DFT results

r2SCAN+U run on AcVO4 (space group I41/amd) finished: magnetic moment per atom = 0.00 μB/atom
HSE06+D3 run on Sb₂Se₂Te (space group R3m, no. 160) finished: magnetic moment per atom = 0.00 μB/atom
r2SCANh run on Cl₄CsNaZn (space group I-4, no. 82) finished: theoretical E_gap = 6.14 eV
vdW-DF-cx run on Br₂HLu (space group R3m, no. 160) finished: atomic volume = 20.8 Å3/atom
G0W0 from HSE06 run on CrF₆Fe (space group R-3, no. 148), start: HSE06 finished: bandgap from single-shot GW on top of HSE06 = 6.01 eV, minimum spin-conserving direct band gap (HSE06+G0W0) = 6.01 eV, CBM exchange splitting (G0W0, HSE06 starting point) = 2.38 eV, valence band edge spin splitting (HSE06+G0W0) = 1.68 eV
PBE run on CsSrBr3 (space group Pnma) finished: theoretical direct band gap = 4.55 eV
PBE run on Co₂FeMg (space group Fm-3m, no. 225) finished: density = 6.69 g/cm³, E_hull (compound itself excluded from the hull) = 112 meV atom⁻¹, cohesive energy per atom = 4.04 eV per atom, DOS at the Fermi level = 0.82 per eV per atom
HSE06 run on O₉Sc₂Se₃ (space group P6₃/m, no. 176) finished: atomic volume = 16.6 Å3/atom; vs experiment: volume = 15.68 Å³/atom (diffraction)
r2SCAN+rVV10 run on AgAt₄Cs₂Fr (space group Cm, no. 8) finished: density = 6.09 g/cm³, E_hull (compound itself excluded from the hull) = 46 meV atom⁻¹
r2SCAN+rVV10 run on TaS8 (space group P1) finished: atomic volume = 25.1 Å3/atom
r²SCAN run on NiTe₂ (space group Pa-3, no. 205) finished: density = 7.98 g/cm³; vs experiment: NiTe2 (CdI2 type, P-3m1): density = 7.73 g/cm³
r²SCAN run on AuGeNb (space group Pnma, no. 62) finished: magnetic moment per atom = 0.00 μB/atom
r2SCAN+rVV10 run on Br₂C₃Hf₄ (space group R-3m, no. 166) finished: density = 10.38 g/cm³, E_hull (compound itself excluded from the hull) = 12 meV atom⁻¹, cohesive energy per atom = 7.13 eV per atom, DOS at the Fermi level = 0.15 per eV per atom
PBE run on wolframite-type ScTaO4 (space group P2/c) finished: density = 6.73 g/cm³, E_hull (compound itself excluded from the hull) = -54 meV atom⁻¹, cohesive energy per atom = 7.31 eV per atom
r2SCAN+rVV10 run on Ga2HfCl6 (space group P-31m) finished: magnetic moment per atom = 0.00 μB/atom
r²SCAN run on Cl₆MgRb₂V (space group Pmma, no. 51) finished: magnetic moment per atom = 0.00 μB/atom
PBE run on TiTa2O6 (space group P42/mnm) finished: atomic volume = 11.8 Å3/atom
PBE run on AuGe₂Pt₃Tb₂ (space group P2₁, no. 4), spin polarization neglected finished: atomic volume = 19.1 Å3/atom
HSE06 run on K2NiF4-type F₄FeK₂ finished: theoretical direct band gap = 3.62 eV
r2SCAN+U run on Ba5Mn2O9 (space group Imm2) finished: maximum atomic magnetic moment μ_max = 2.56 μB, saturation magnetisation μ_0M_s = 0.00 T, energy advantage of parallel spin alignment over the best alternative arrangement = -3 meV per magnetic atom
r2SCAN+U run on B₂MnO₄ (space group P2₁, no. 4) finished: density = 3.79 g/cm³, E_hull (compound itself excluded from the hull) = 22 meV atom⁻¹
r²SCAN run on NaO₃Sb (space group Pnma, no. 62) finished: density = 5.09 g/cm³, E_hull (compound itself excluded from the hull) = 163 meV atom⁻¹, cohesive energy per atom = 4.05 eV per atom; vs experiment: NaO3Sb (brizziite, R-3): density = 4.82 g/cm³ (specific gravity)
r2SCAN+rVV10 run on ordered K₀.₂Li₀.₈Br (space group P2₁, no. 4) finished: E_form = -1.75 eV per atom
r²SCAN run on Ge₃O₁₀Sr₄Ti₂ (space group C2/m, no. 12) finished: E_form = -2.66 eV per atom